First-principles data

Within PBEsol, PbCuSr (I4<sub>1</sub>md) (on the lattice of SrCuGe) is found to have a near-Fermi-level density of states (DOS, window half-width ≈ 0.2 eV) of 0.451 states/eV per atom.
RuCaSr<sub>2</sub>O<sub>6</sub> (I4/m) was studied in SevenNet-0 (machine-learned potential) (remark: without LO-TO splitting), where its ω<sub>max</sub>(Γ) equals 698 cm⁻¹.
Experimentally, Sn (Fd-3m) has a volume of 34.19 Å³/atom (diffraction). alpha-Sn (Fd-3m) was studied in r²SCAN, where its volume per atom equals 35.4 Å³/atom.
Within PBEsol, Rb<sub>3</sub>BrI<sub>2</sub> (P-3m1) is found to have a volume per atom of 45.6 Å³/atom.
Experiment gives ScBr3 (R-3) an optical gap of 3.5 eV (p to d band edge, approximate, optical absorption). Within EV93, ScBr3 (Pm-3m) is found to have a calculated direct gap E<sub>g</sub>,dir of 2.703 eV.
Within WC, SrCuBiSe3 (P21/m) (remark: doubtful: it includes the strain energy of another functional's geometry) is found to have an E<sub>form</sub> of -0.90 eV per atom.
Ba4BiAsO8 (Cmmm) was studied in BEEF-vdW, where its m<sub>h</sub>* (harmonic average over directions) equals 1.307 mₑ.
CuIrRuNb (Pmmm) was studied in SCAN, where its near-Fermi-level density of states (DOS, window half-width ≈ 0.2 eV) equals 0.865 states/eV per atom and its mean Fermi speed equals 2.918 10⁵ m/s.
AlMn<sub>3</sub>Cr<sub>2</sub> (P4/mmm) (-1.5% biaxial strain in the (001) plane) was studied in r²SCAN, where its ε<sub>zz</sub> (z normal to the (001) plane) equals 1.017 %.
Within PBEsol, CdZnMg<sub>4</sub>O<sub>6</sub> (C2/m) is found to have a volume per atom of 10.1 Å³/atom.
Al<sub>6</sub>BSb<sub>7</sub> (R3m) was studied in PET-OMat-S (machine-learned potential), where its VRH shear modulus G equals 28.73 GPa, its Young's modulus (Voigt–Reuss–Hill average) equals 72.75 GPa, its C<sub>11</sub> equals 91.85 GPa, its C<sub>12</sub> equals 32.70 GPa, its C<sub>13</sub> equals 27.71 GPa and its C<sub>33</sub> equals 107.1 GPa.
Within GW (G0W0 from r2SCAN), RuTaAs (F-43m) (+3% biaxial strain in the (111) plane, other dimensions held) is found to have a calculated bandgap of 0.44 eV.
Within r²SCAN, BiAuNa<sub>2</sub> (Cmcm) is found to have an E<sub>form</sub> of -0.45 eV per atom.
Within r²SCAN, Hf2Nb2Zn (I4/mmm) is found to have a near-Fermi-level density of states (DOS, window half-width ≈ 0.4 eV) of 0.926 states/eV per atom and a highest Gamma-point phonon wavenumber of the calculated cell of 224.1 cm⁻¹.
Within mBEEF, ZnBe<sub>2</sub>SSe<sub>2</sub> (Cmc2<sub>1</sub>) is found to have an E<sub>form</sub> of -0.90 eV per atom.
Within PBE0-1/3, ordered YSc<sub>0.5</sub>In<sub>0.5</sub>N<sub>2</sub> (Pmm2) (-1.2% uniaxial strain along [001]) is found to have a calculated bandgap of 3.20 eV.
Within PBEsol, Cs<sub>2</sub>P<sub>2</sub>S<sub>5</sub>O (Imm2) is found to have an E<sub>form</sub> of -0.99 eV per atom.
PtMn (Pmma) was studied in r2SCAN+rVV10, where its E<sub>form</sub> equals -0.66 eV per atom.
In<sub>2</sub>GeO (R-3m) was studied in AM05, where its volume per atom equals 18.9 Å³/atom.
LiTiRhSn (F-43m) was studied in PBEsol, where its calculated direct gap E<sub>g</sub>,dir equals 1.484 eV.
Pb3CdSeTe3 (Amm2) was studied in PET-OMAD-S (machine-learned potential), where its frequency of the lowest Γ-point optical mode (negative values denote imaginary frequencies) equals 21.75 cm⁻¹.
Sn<sub>2</sub>InPtBa (Imm2) (+1.6% biaxial strain in the (001) plane) was studied in optB88-vdW, where its near-Fermi-level density of states (DOS, window half-width ≈ 0.2 eV) equals 0.457 states/eV per atom, its total energy per atom referenced to zero strain equals 3.101 meV per atom and its average in-plane stress (tensile positive) equals 1.170 GPa.
Cd<sub>3</sub>InZn (Cm) was studied in HSE06 (remark: without LO-TO splitting), where its ω<sub>max</sub>(Γ) equals 178 cm⁻¹.
Al6Si5 (R-3c) (-2.4% biaxial strain in the (0001) plane) was studied in DD-RSH-CAM, where its calculated direct gap E<sub>g</sub>,dir equals 1.000 eV.